First-principles data

Formula; Space group; Case; Theory; Remark; Result; experiment
Sn3Si2C3; Amm2; at 6 GPa; PBE; -; "distance from silicon to the furthest atom in its first coordination sphere 2.599 Å; volume change -7.927 %"; -
WReS2Te2; P3m1; -; rVV10; -; heat of formation -0.18 eV/atom; -
Au3In2Ag; C2/m; at 4 GPa; r²SCAN; -; electronic density of states near the Fermi level (within about 0.2 eV) 0.263 states/eV per atom; -
AgLaTa2O7; P4/mmm; -; HSE06@PBE; -; calculated band gap Eg 3.33 eV; -
ordered Hf0.5Zr0.5Mo2; F-43m; -; PBEsol; -; "unit-cell edge length a 7.514 Å; density ρ 10.23 g cm⁻³; nearest-neighbor distance averaged over all atoms 2.809 Å; shortest Zr nearest-neighbour distance 3.115 Å; distance from zirconium to the furthest atom in its first coordination sphere 3.253 Å"; -
MgZn2O3; C222; -; RPBE; doubtful: it includes the strain energy of another functional's geometry; heat of formation -1.68 eV/atom; -
β-indium(II) selenide; P63/mmc; -; vdW-DF-cx; -; lowest optical-branch frequency at the BZ center (negative for an imaginary mode) 25.21 cm^-1; -
Cd2Mg3S4Te; R3m; -; r²SCAN; -; calculated lowest direct bandgap 0.792 eV; -
ordered CuS0.5Se0.5; P3m1; -1.5% uniaxial strain along [11-20]; rev-vdW-DF2; -; "electronic density of states near the Fermi level (within about 0.4 eV) 0.328 states/eV per atom; energy relative to the unstrained structure 0.839 meV per atom; uniaxial tensile stress (negative in compression) -1.010 GPa"; -
ordered Hf0.125Zr0.75Ti0.125N; P2/m; +1.5% uniaxial strain along [010]; PBEsol; -; "electronic density of states near the Fermi level (within about 0.4 eV) 0.335 states/eV per atom; energy relative to the unstrained structure 2.835 meV per atom; uniaxial tensile stress (negative in compression) 5.349 GPa"; -
BaPbTi2O6; I4mm; +2% biaxial strain in the (110) plane; HSE06; doubtful: the k-points may have missed a band edge, or a crossing of bands; calculated band gap Eg 3.75 eV; -
Ir3In; Pm-3m; -; rev-vdW-DF2; without LO-TO splitting; highest optical phonon frequency at Γ 202 cm^-1; -
L12 TaRh3; Pm-3m; -; r²SCAN; -; "electronic density of states near the Fermi level (within about 0.2 eV) 0.483 states/eV per atom; avg. Fermi velocity vF 5.674 10⁵ m/s"; -
CaNi2Se4; Fd-3m; on the lattice of CaMn2Se4; PBE; -; "electronic density of states near the Fermi level (within about 0.4 eV) 0.729 states/eV per atom; spin polarisation in the vicinity of the Fermi level 39.05 %; largest local spin magnetic moment μ_spin 0.634 μ_B"; -
Cs5Sr2As3; I4/mmm; -; r2SCANh; -; calculated lowest direct bandgap 0.809 eV; -
BO2N; Pmm2; on the lattice of BC2N; LDA; -; calculated band gap Eg 0.00 eV; -
FeSb3; Im-3; -2.4% uniaxial strain along [111]; PBE; -; "electronic density of states near the Fermi level (within about 0.4 eV) 0.733 states/eV per atom; spin polarisation in the vicinity of the Fermi level -67.10 %; largest local spin magnetic moment μ_spin 1.003 μ_B; energy relative to the unstrained structure 4.004 meV per atom; uniaxial tensile stress (negative in compression) -2.159 GPa"; -
Ta3Ru2; P4/mmm; at 1.5 GPa; SevenNet-l3i5 (machine-learned potential); -; V/N 16.4 Å^3/atom; -
MnCoB2; Pmn21; -; LDA; -; "electronic density of states near the Fermi level (within about 0.2 eV) 0.567 states/eV per atom; spin polarisation in the vicinity of the Fermi level -39.87 %; largest local spin magnetic moment μ_spin 1.498 μ_B"; -
zirconium(III) nitride (ZrN); P63/mmc; -1% biaxial strain in the (11-20) plane; WC; -; electronic density of states near the Fermi level (within about 0.2 eV) 0.264 states/eV per atom; -
ordered Si0.5Ge0.5; P3m1; -1% biaxial strain in the (10-10) plane; r²SCAN; -; "mh* (harmonic average over directions) 0.143 mₑ; energy relative to the unstrained structure 2.643 meV per atom; average in-plane stress (σxx + σyy)/2 (tensile > 0) -2.006 GPa"; -
PdTaNbSe6; Cm; -0.75% biaxial strain in the (001) plane; r2SCAN+rVV10; -; "electronic density of states near the Fermi level (within about 0.2 eV) 0.137 states/eV per atom; energy relative to the unstrained structure 0.827 meV per atom; average in-plane stress (σxx + σyy)/2 (tensile > 0) -0.827 GPa"; -
ordered W0.5Mo0.5Si2; C2/m; +1.5% biaxial strain in the (001) plane; PBE; -; "unit-cell edge length a 8.641 Å; cell length b 3.274 Å; c 6.427 Å; density ρ 7.762 g cm⁻³; nearest-neighbor distance averaged over all atoms 2.630 Å; shortest W nearest-neighbour distance 2.634 Å"; -
Al3B5N4P4; Cm; -3% uniaxial strain along [100]; PBE+D3(BJ); -; "unit-cell edge length a 12.01 Å; cell length b 2.809 Å; c 11.19 Å; density ρ 2.856 g cm⁻³; nearest-neighbor distance averaged over all atoms 1.708 Å; shortest Al nearest-neighbour distance 1.862 Å"; -
PrAu2Al2; P4/nmm; -; PBEsol; -; V/N 19.8 Å^3/atom; -
VMoB4; P-6m2; -; PET-OMat-S (machine-learned potential); -; V/N 8.8 Å^3/atom; -
CrNbTe4; -; two-dimensional crystal; LDA; -; magnetic moment 0.38 μB per atom; -
Mg2Zn4SSe5; P3m1; +0.8% biaxial strain in the (0001) plane; MACE-MPA-0+D3(BJ) (machine-learned potential); -; V/N 23.6 Å^3/atom; -
CsCl-type ZrRu; -; at 6 GPa; PBE; -; "unit-cell edge length a 3.232 Å; density ρ 9.458 g cm⁻³; nearest-neighbor distance averaged over all atoms 2.799 Å; shortest Zr nearest-neighbour distance 2.799 Å; distance from zirconium to the furthest atom in its first coordination sphere 2.799 Å; volume change -3.017 %"; ZrRu (Pm-3m) at ambient pressure: a = 3.25 Å (diffraction)
ordered PtS0.25SeTe0.75; Cm; +1.2% biaxial strain in the (001) plane; r2SCAN+D3(BJ); -; "unit-cell edge length a 22.27 Å; cell length b 3.876 Å; c 6.563 Å; density ρ 9.248 g cm⁻³; nearest-neighbor distance averaged over all atoms 2.539 Å; shortest Pt nearest-neighbour distance 2.440 Å"; -
Mg5ZnO6; C2/m; +1% biaxial strain in the (001) plane; AM05; -; calculated band gap Eg 3.36 eV; -
ordered Mg0.5Zn0.5O; R-3m; -; PET-OMAD-S+D3(BJ) (machine-learned potential); -; energy relative to the P4/mmm phase 7.03 meV per atom; -